Bulk modulus, by material and method

2H-WS2 (P63/mmc). Calculations give 44 GPa with r2SCAN, 73.37 GPa with LDA and 59.24 GPa with optB86b-vdW. In the lab it is 61 GPa.

UBe13 (Fm-3c). Calculations give 115 GPa with r2SCAN. In the lab it is 93 GPa (cubic, adiabatic, approximate).

Fe4N (Pm-3m). Calculations give 157.7 GPa with PBEsol, 549.2 GPa with SevenNet-l3i5 (machine-learned potential) and 275.6 GPa with LDA. Measurements give 155 GPa (high-pressure X-ray diffraction at room temperature).

hexagonal Cr2N. Calculations give 311.3 GPa with r2SCAN, 315.8 GPa with PBEsol and 203 GPa with PBE. Measurements give 275 GPa.

Au2S (Pn-3m). Calculations give 83 GPa with r²SCAN+rVV10, 78 GPa with r2SCAN and 81.77 GPa with PBEsol. Experiment gives 18.6 GPa (cubic cuprite-type, powder, 300 K, diamond-anvil cell synchrotron XRD).

YB6 (Pm-3m). Calculations give 172.9 GPa with PBE, 180 GPa with r2SCAN and 177.6 GPa with PBEsol. Experiment gives 165.9 GPa (cubic CaB6-type, 300 K, synchrotron X-ray diffraction in diamond anvil cell).

FeB4 (Pnnm). Calculations give 291 GPa with PBEsol, 262 GPa with PET-OMAD-S (machine-learned potential) and 283 GPa with r2SCAN. Experiment gives 252 GPa (orthorhombic Pnnm, 300 K, single crystal X-ray diffraction in diamond anvil cell).

CeRh2 (Fd-3m). Calculations give 146 GPa with r2SCAN. Measurements give 70 GPa (approximate value).

Sr3GaSb3 (P21/c). Calculations give 39 GPa with r²SCAN+rVV10. Experiment gives 39.4 GPa (speed of sound).

WC-type TaN. Calculations give 361 GPa with r2SCAN, 338.2 GPa with PBE and 364.7 GPa with PBEsol. In the lab it is 351 GPa (powder, in situ high-pressure X-ray diffraction) and 369 GPa (powder, synchrotron XRD in a diamond anvil cell to 41 GPa).

beta-Mn-type Mo3Al2C. Calculations give 237 GPa with r²SCAN+rVV10, 232 GPa with r2SCAN and 235 GPa with PBEsol. Measurements give 221 GPa (β-Mn type, polycrystal, 298 K, Birch equation of state fit, B0' = 2.3, high-pressure synchrotron XRD).

C14 Laves phase TiFe2 (P63/mmc). Calculations give 146 GPa with r2SCAN. Experiment gives 193 GPa (powder, energy-dispersive XRD in diamond anvil cell).

orthorhombic Co3V2O8. Calculations give 132 GPa with r²SCAN+U. Measurements give 122 GPa (powder, high-pressure X-ray diffraction to 9.3 GPa).

GdFe2 (Fd-3m). Calculations give 121 GPa with PBEsol. Experiment gives 104 GPa (powder, energy-dispersive XRD in diamond anvil cell).

NaFeAs (P4/nmm). Calculations give 47 GPa with r2SCAN, 51.85 GPa with PBEsol and 48.47 GPa with PET-OMAD-S (machine-learned potential). Measurements give 52.3 GPa (powder, synchrotron X-ray diffraction below 2.1 GPa).

chalcopyrite ZnSiP2 (I-42d). Calculations give 98.1 GPa with LDA, 92.7 GPa with PBEsol and 92.03 GPa with HSE06. In the lab it is 97.5 GPa (powder).